Simulation summary

formula; symmetry; system; method; remark; result; observed
RuW3; No. 71; -; HSE06; -; volume 15.3 A^3/atom; -
Nb2SiC; No. 194; in the unit cell of Nb2GaC; PBEsol; -; mean density of states in a window of roughly ±0.2 eV centred on E_F 0.522 states/eV per atom; -
SrTe; No. 194; -1.2% uniaxial deformation along [11-20]; r2SCAN; -; "elastic strain energy 0.843 meV atom⁻¹; stress along the uniaxial loading direction (positive for tension) -0.553 GPa"; -
BaSrPb2O6; I-42m; -; r2SCAN; -; calculated band-gap energy 0.26 eV; -
Sn2Rh; No. 140; biaxial ε_∥ = +1%, (001) plane; TM; -; volume 19.6 A^3/atom; unstrained Sn2Rh (I4/mcm): volume = 19.37 Å³/atom (diffraction)
Rb2Cs2OI2; No. 139; -; SevenNet-0 (machine-learned potential); -; ΔE_f -1.40 eV/atom; -
ZnCdSSe; No. 156; biaxial ε_∥ = -1.6%, (0001) plane; HSE06; -; volume 23.8 A^3/atom; -
ScNa2BO4; No. 82; -; AM05; -; hole conductivity effective mass (directional harmonic mean) 4.762 m0; -
SnCaSeO6; No. 149; -; PBEsol+D3; -; CBM effective mass 0.46 m0; -
SnSi3; No. 59; -; r2SCAN; -; "unit-cell parameter a 4.032 Å; unit-cell parameter b 8.080 Å; unit cell dimension c 5.750 Å; calculated density 3.598 g/cm3; avg. NN distance r_NN 2.403 Å; average distance d_avg from Sn to the 4 nearest atoms 2.585 Å"; -
SnCO2Cl; No. 12; -; SevenNet-0 (machine-learned potential); without LO-TO splitting; top zone-centre optical mode 1597 cm^-1; -
Al2Ru; No. 139; -; PBEsol; -; "single-crystal elastic constant C44 172.8 GPa; Poisson's ratio (Voigt–Reuss–Hill average) 0.213; aggregate compressional wave velocity V_P 7.452 km/s; transverse wave speed c_T in a polycrystalline solid 4.500 km/s; Debye temperature derived from elastic moduli 619.4 K"; Al2Ru (orthorhombic TiSi2 type, Fddd): Debye temperature = 520 K (ceramic, from elastic constants, ultrasonic pulse echo)